DFT results

## high-temperature clinoenstatite (MgSiO3) (C2/c), at 2.5 GPa
PET-OMat-S (machine-learned potential) results
volume: 11 Å³ per atom
observed: MgSiO3 (Pbca) at ambient pressure: volume = 10.42 Å³/atom (diffraction)

## MnFe3Ni4 (No. 10), (001) plane strained biaxially by -1.5%
MEAM (force field) results
volume: 11 Å³ per atom